Computed values

RhSn2 (#225); rev-vdW-DF2; mean atomic volume: 22.6 Å³ per atom [experiment: RhSn2 (I4/mcm): volume 19.37 Å³/atom (diffraction)]
Nb2CN (Pmma); rev-vdW-DF2; mean atomic volume: 11.1 Å³ per atom
Ga2AlPAs2 (#119); BEEF-vdW; directionally averaged hole effective mass (harmonic mean): 0.159 m0; Hill shear modulus: 42.26 GPa; Hill Young's modulus EH: 104.6 GPa; C11: 132.2 GPa; C12: 20.90 GPa
ordered HgS0.6Se0.2Te0.2 (#160), lattice fixed to that of Cd5S3SeTe; r2SCAN meta-GGA; ⟨dNN⟩: 2.592 angstrom; mean bond length between the Hg site and its 4 nearest neighbours: 2.630 angstrom
Mn3ZnS2Te2 (#160), lattice fixed to that of Cd3ZnS2Te2; HSE06 hybrid DFT; largest on-site spin moment: 4.662 μB
Cd2Hg2Se3S (C2); Stillinger-Weber (force field); Hill shear modulus: 26.17 GPa; Hill Young's modulus EH: 67.83 GPa; maximum phonon frequency at Γ (simulation cell): 341.9 cm^-1; alloy formation enthalpy from the I-42d parent compounds CdHgSe2 and CdHgS2: 2.287 meV per atom; Hill-averaged Poisson ratio: 0.296; speed of sound (longitudinal, polycrystalline): 3.631 km s⁻¹
BaHN (#107); OFR2; CBM effective mass: 0.45 m0
In2C3N6 (C2/m), +3% uniaxial strain along [100]; evGW0@PBEsol; calculated minimum direct band gap: 3.170 eV
LaYMo2N6 (Amm2); r2SCAN meta-GGA; static dielectric constant κ: 25.5
GaAlN2 (P4/mmm), at 3 GPa; HSE06 hybrid DFT; calculated band gap Eg: 2.67 eV
β-cristobalite silicon dioxide (#122), sheared by +3% between the [110] and [001] axes; non-SCC DFTB (tight binding); lowest zone-centre optic mode frequency (negative when imaginary): 131.0 cm^-1
CuGa3As2Te2 (#115), (110) plane strained biaxially by -0.5%; HSE06 hybrid DFT; calculated minimum direct band gap: 0.964 eV
ordered SnS0.4Se0.4Te0.2 (#160), (10-10) plane strained biaxially by +1.2%; PET-OMat-S (machine-learned potential); mean atomic volume: 28.1 Å³ per atom
RbHg4P2Bi (#166); GGA-PBEsol; incompressibility: 37 GPa
TiVInC (#187); PET-OMAD-S (machine-learned potential); mean atomic volume: 13.8 Å³ per atom
BeZn3SeTe3 (#25); GGA-PBEsol (remark: doubtful); directionally averaged hole effective mass (harmonic mean): 0.418 m0